KBrF2 [P63/mmc] / r²SCAN (remark: without LO-TO splitting) / top zone-centre optical mode: 509 cm^-1
NbIr [P4/mmm], -1.5% uniaxial strain parallel to [100] / r²SCAN (remark: without LO-TO splitting) / top zone-centre optical mode: 208 cm^-1
YMnSi [P4/nmm] / rVV10 (remark: without LO-TO splitting) / top zone-centre optical mode: 349 cm^-1
Pb2Mg2STe2Se [Amm2] / GGA-PBEsol (remark: without LO-TO splitting) / top zone-centre optical mode: 278 cm^-1
CSi9 [I-4] / PET-OMAD-S (machine-learned potential) (remark: without LO-TO splitting) / top zone-centre optical mode: 684 cm^-1
F [C2/m] / rVV10 (remark: without LO-TO splitting) / top zone-centre optical mode: 906 cm^-1
MnPt5 [Cmmm], under biaxial strain of -1% in the (010) plane / r²SCAN (remark: without LO-TO splitting) / top zone-centre optical mode: 216 cm^-1
SrCuAsF [P4/nmm], under +2.25% shear between [100] and [001] / HSE (remark: without LO-TO splitting) / top zone-centre optical mode: 284 cm^-1
Ti4RhIn [P4/mmm] / r²SCAN (remark: without LO-TO splitting) / top zone-centre optical mode: 316 cm^-1
BaSr3O4 [Pm-3m], +2% (001) biaxial strain, out-of-plane dimension fixed / HISS (remark: without LO-TO splitting) / top zone-centre optical mode: 318 cm^-1
Zn4InGaO7 [P63/mmc], +3% strain along [1-100], no Poisson relaxation / GGA-PBEsol (remark: without LO-TO splitting) / top zone-centre optical mode: 595 cm^-1
AgAu2Al [P63/mmc] / HSE (remark: without LO-TO splitting) / top zone-centre optical mode: 260 cm^-1
ScGa2AlN4 [Cmmm] / PET-MAD-S 1.6 (machine-learned potential) (remark: without LO-TO splitting) / top zone-centre optical mode: 724 cm^-1
rhombohedral ZnIn2S4 / PET-OMAD-S+D3(BJ) (machine-learned potential) (remark: without LO-TO splitting) / top zone-centre optical mode: 368 cm^-1
alpha-Ga2O3 [R-3c], +4.5% uniaxial strain along [1-100] / r²SCAN (remark: without LO-TO splitting) / top zone-centre optical mode: 698 cm^-1 [experimental value: Ga2O3 (corundum, R-3c): highest zone-centre phonon 686.7 cm⁻¹ (film, Raman scattering)]
SnGeSi [P3m1], +1% biaxial strain in the (0001) plane / GFN1-xTB (tight binding) (remark: without LO-TO splitting) / top zone-centre optical mode: 437 cm^-1